DFT results

When BiYO3 (defective fluorite-type cubic, Fm-3m) is measured, the smallest direct gap is 3.6 eV (film, spectroscopic ellipsometry and optical transmission). According to LDA, BiYO3 in R-3 has a computed direct gap E_g,dir of 2.403 eV. At the HSE06 level, GeClI in No. 62 shows a computed direct gap E_g,dir of 3.243 eV. At the PBEsol0 level, K₄STe in No. 166 (with the lattice vectors of Rb₄STe) shows a computed direct gap E_g,dir of 3.158 eV. According to HSE06, Al3GaO4 in P1 (+1.2% uniaxial strain along [001]) has a computed direct gap E_g,dir of 3.679 eV. At the PBEsol level, YSc₅WO₁₂ in No. 1 (ε_biax = +2% in the (001) plane) shows a computed direct gap E_g,dir of 3.286 eV. At the optB86b-vdW level, Bi2Te2O7 in C2/m (+2% uniaxial strain along [100]) shows a computed direct gap E_g,dir of 2.775 eV. At the HSE06 level, PbSnSeTe in Amm2 (-1% biaxial strain in the (010) plane) shows a computed direct gap E_g,dir of 0.756 eV. At the PBEsol level, CaS₂ in No. 140 (with the lattice vectors of SrS₂) shows a computed direct gap E_g,dir of 1.780 eV. At the HSE12s level, HfSSe in No. 156 (ε_biax = -4.5% in the (0001) plane) shows a computed direct gap E_g,dir of 1.889 eV. According to HSE06, Zn₂Ga₃InO₈ in No. 166 has a computed direct gap E_g,dir of 3.852 eV. According to mBJ, NaLi₃B₂F₁₀ in No. 12 (ε_biax = +1% in the (001) plane) has a computed direct gap E_g,dir of 12.28 eV. According to TASK, BeCu₂SnSeS₃ in No. 1 (under an applied pressure of 5 GPa) has a computed direct gap E_g,dir of 1.385 eV. At the HSE06 level, In₄AsSb₃ in No. 25 (ε_biax = -2% in the (001) plane) shows a computed direct gap E_g,dir of 0.231 eV, a ΔE vs. the undeformed cell of 6.129 meV atom⁻¹ and a mean in-plane stress σ_∥ (positive = tensile) of -1.498 GPa. According to QSGW, SrAl2S4 in I422 (-0.8% biaxial strain in the (110) plane) has a computed direct gap E_g,dir of 6.059 eV. At the LDA level, Mg2Zn3S4Te in R3m (-1.5% biaxial strain in the (0001) plane) (remark: doubtful: the gap is so narrow that the bands may be crossed or inverted) shows a computed direct gap E_g,dir of 0.075 eV. At the M06 level, HP3-SiS₂ (+1.6% biaxial (110) strain at constant perpendicular cell length) shows a computed direct gap E_g,dir of 5.119 eV. At the HSE06 level, Y₅InN₆ in No. 10 (ε_biax = +2.4% in the (010) plane) shows a computed direct gap E_g,dir of 1.550 eV, a ΔE vs. the undeformed cell of 18.27 meV atom⁻¹ and a mean in-plane stress σ_∥ (positive = tensile) of 8.300 GPa. In the lab, LaCuOTe (P4/nmm) shows a band gap of 2.3 eV (ZrCuSiAs type, direct). According to B1WC, LaCuOTe in No. 129 has a computed direct gap E_g,dir of 2.254 eV. At the HISS level, MgSnHg₂S₄ in No. 8 (remark: doubtful) shows a computed direct gap E_g,dir of 1.596 eV. According to HSE06, PtHgS₂ in No. 156 (remark: doubtful: it relaxed to a cell whose proportions differ from the given one's by over 8%) has a computed direct gap E_g,dir of 1.357 eV and a harmonic mean of the directional hole effective masses of 0.470 m₀. According to HSE06, CdZn₂S₂Te in No. 44 (with the lattice vectors of MgZn₂S₂Te) has a computed direct gap E_g,dir of 1.729 eV. Measurements on HgBi2S4 (C2/m) find a band gap of 1.41 eV (powder, diffuse reflectance). At the r2SCAN50 level, grumiplucite (HgBi2S4) in C2/m shows a computed direct gap E_g,dir of 4.167 eV. According to HSE06, LiAuH₂ in No. 166 (uniaxially strained by -2% along [112̄0]) has a computed direct gap E_g,dir of 1.156 eV, a ΔE vs. the undeformed cell of 0.652 meV atom⁻¹ and a σ_uniaxial (tensile > 0) of -0.991 GPa. According to HSE06, ZrSiO4 in I41/a (on the lattice of ZrGeO4) has a computed direct gap E_g,dir of 5.751 eV.